formula	symmetry	case	measured	theory	remark	result
orthorhombic Br6 Sr1 Th1	#51	-	-	HISS	-	theoretical Eg^dir 4.292 eV; reciprocal of the direction-averaged inverse hole effective mass 1.213 mₑ
Al2AsBi	I-42d	(110) surface, 4.3 Å film	-	r²SCAN	-	theoretical Eg^dir 2.029 eV
monoclinic Bi1 Sb1 Se1 Te2	#8	two-dimensional structure, 2 layers thick	-	HSE06+D3(BJ)	-	theoretical Eg^dir 0.845 eV; reciprocal of the direction-averaged inverse hole effective mass 0.463 mₑ
RuNbO4	P-421m	(100) surface, 9.6 Å film	-	HISS	doubtful	theoretical Eg^dir 0.834 eV
GaSF	P3m1	sheet, 2 layers	-	HISS	-	theoretical Eg^dir 1.708 eV
InAl2P2As	-	(100) film, about 8 Å thick (on the ordered crystal's own axes)	-	HSE06	-	theoretical Eg^dir 2.423 eV
orthorhombic Cs3 O2 S2 V1	#44	(100) facet, slab thickness = 16.3 Å	-	r²SCAN	-	theoretical Eg^dir 2.545 eV
tetragonal Ag1 Cu1 In2 Se4	#121	(100) facet, slab thickness = 5.9 Å	Ag1 Cu1 In2 Se4 (alloy, I-42d): band gap = 1.09 eV (film, 300 K, optical transmission)	HSE06	-	theoretical Eg^dir 1.308 eV
rhombohedral Bi2 Li4 Sr1	#166	(11-20) facet, slab thickness = 4.8 Å	-	HSE06	-	theoretical Eg^dir 1.152 eV
orthorhombic ordered Mg0.2Zn0.8Se0.8Te0.2	#44	-	-	r²SCAN+D3(BJ)-ATM	-	theoretical Eg^dir 1.668 eV
orthorhombic K1 Li2 Sb1	#59	(010) facet, slab thickness = 14.0 Å	-	GGA-PBEsol	-	theoretical Eg^dir 1.007 eV
monoclinic ordered Hf0.5Zr0.5SSe	#8	two-dimensional structure, 3 layers thick	-	HSE06+D3	-	theoretical Eg^dir 1.458 eV